Ca2Ni3O8 (#12) by r²SCAN+rVV10 → enthalpy of formation -1.7 eV atom⁻¹
beta-BaMo2TeO9 by GW (G₀W₀@HSE06) → computed band gap 5.1 eV
Fe2CoB2 (#127) by r²SCAN → magnetic moment per atom 1.2 μB per atom
LiZnP (#216) by the RPA on the volume (on r²SCAN's orbitals) → equilibrium volume V0 within the random phase approximation (RPA) 15.62 A^3/atom; vs lab value: volume 16.08 Å³/atom (diffraction)
zinc blende MgSe by r²SCAN → computed minimum direct band gap 3.33 eV; vs lab value: band gap 4.0 eV (zincblende)
ZnBe3Te4 (#215) by HSE06 → computed minimum direct band gap 2.71 eV
Al4As3P (P-43m) by r²SCAN+rVV10 → magnetic moment per atom 0.0 μB per atom
SrAlSiH(0001) (#156) by r²SCAN (remark: may be polar) → surface energy σ 0.8 J m⁻²
TiRh8(211) (#139) by r²SCAN → surface energy σ 2.4 J m⁻²
LiAsTeO6 (P312) by r²SCAN → incompressibility 82 GPa
SrCa(CO3)2 (#26) by r²SCAN+rVV10 → magnetic moment per atom 0.0 μB per atom
ZnAlSbTe (#160) by DD-r²SCANH with spin-orbit coupling → offset of the lowest direct gap above the band gap computed with DD-r²SCANH 0.00 eV
Rb2Pb2Te3 (#15) by r²SCAN+rVV10 → ρ_calc 5.68 g/cm3, decomposition energy (negative if stable) 7 meV per atom, cohesive energy Ec 3.00 eV atom⁻¹
FeIn(BO3)2 (#148) by r²SCAN+U → enthalpy of formation -2.3 eV atom⁻¹
TlYS2 (R-3m) by HSE06 → computed minimum direct band gap 3.25 eV, computed band gap in the presence of spin-orbit coupling 1.92 eV
Hf6RuSb2 (P-62m) by r²SCAN → incompressibility 133 GPa
Tl2SnCl6 (Fm-3m) by r²SCAN+rVV10 → ρ_calc 5.11 g/cm3, decomposition energy (negative if stable) -81 meV per atom, cohesive energy Ec 3.09 eV atom⁻¹
NaReO4 (#14) by r²SCAN+rVV10 → incompressibility 19 GPa
Li3OCl (#194) by HSE06 → computed minimum direct band gap 3.20 eV
Pd2SeI2 (#141) by optB86b-vdW → enthalpy of formation -0.2 eV atom⁻¹
NiHf2N2 (I4/mmm), double counting: fixed, bands: pbesol, kelvin: 600 by PBEsol+DMFT at 600 K with a fixed double counting → magnetic-ion share of the DMFT DOS at the gap edge where that share is smaller (0 if gapless or if a wide band sets the gap) 0.00 %
Ag2HgSiTe3Se (#8) by r²SCAN+rVV10 → volume per atom 29 A^3/atom
filled skutterudite LaRu4P12 by r²SCAN → magnetic moment per atom 0.0 μB per atom
Mn5Co6Ge(01-14) (#164) by r²SCAN → surface energy σ 2.3 J m⁻²